Computed values

Task: estimate the r²SCAN result for Ga2In2PAs3 (Pmm2) (remark: without LO-TO splitting).
Answer: highest Γ-point phonon frequency 331 cm^-1

Q: What does optB88-vdW give for PbSn2SiO8 (Cmm2) (constrained to the Sn2GeSiO8 lattice)?
A: The computed minimum direct band gap is 1.633 eV.

Task: estimate the RPA@r²SCAN result for Zn2OCl2 (P-3m1).
Answer: formation energy from the elements -1.36 eV/atom

Experiment gives PtS (P42/mmc) a volume of 18.36 Å³/atom (diffraction).
Task: estimate the GGA-PBEsol result for tetragonal PtS.
Answer: cell volume per atom 18.3 Å³/atom

Task: estimate the r²SCAN+SOC result for In2AgBa (R3m).
Answer: cell volume per atom 31.1 Å³/atom

Task: estimate the vdW-DF-cx result for TiRu2RhAl2 (P2/m).
Answer: mean density of states in a window of roughly ±0.4 eV centred on EF 0.459 states/eV per atom

Q: What does GGA-PBEsol give for TaLi3Se4 (P-43m) (constrained to the Li3VSe4 lattice)?
A: The computed band gap Eg is 2.54 eV.

Q: What does GGA-PBEsol give for Cd2Zn2SSe3 (P3m1) (remark: without LO-TO splitting)?
A: The highest Γ-point phonon frequency is 310 cm^-1.

Task: estimate the PET-OMat-S (machine-learned potential) result for Al3PAs2 (Cmc2_1).
Answer: lowest zone-center optical phonon frequency (negative if imaginary) 78.11 cm^-1, mean κ_lat (T = 300 K) 34.77 W/(m·K) and direction-averaged lattice contribution to the thermal conductivity at 300 K with every element isotopically pure 34.77 W/(m·K)

Task: estimate the HSE06+D3 result for VMgCaI6 (P312) (+2% (0001) biaxial strain, out-of-plane dimension fixed).
Answer: lowest zone-center optical phonon frequency (negative if imaginary) 45.05 cm^-1

Q: What does GGA-PBEsol give for BiIn6Sb2Te2Se (C2/m)?
A: The cell volume per atom is 27.8 Å³/atom.

Measurements on unstrained CdGeP2 (I-42d) find a volume of 22.15 Å³/atom (diffraction).
Q: What does HSE06 give for chalcopyrite CdGeP2 (I-42d) (-1% uniaxial deformation along [001])?
A: The cell volume per atom is 22.4 Å³/atom.

Q: What does LDA give for Sn2TiSe6 (C2/m) ((001) biaxial strain, ε = -3%) (remark: without LO-TO splitting)?
A: The highest Γ-point phonon frequency is 280 cm^-1.

Q: What does LDA give for anti-CdI2-type Ti2O (under +4.5% shear between [11-20] and [1-100]) (remark: without LO-TO splitting)?
A: The highest Γ-point phonon frequency is 545 cm^-1.

Task: estimate the r²SCAN result for CuInAl3GaO8 (R3m).
Answer: cell volume per atom 10.1 Å³/atom

Q: What does optB88-vdW give for Ag8ScZr (P4/m)?
A: The mean density of states in a window of roughly ±0.2 eV centred on EF is 0.262 states/eV per atom.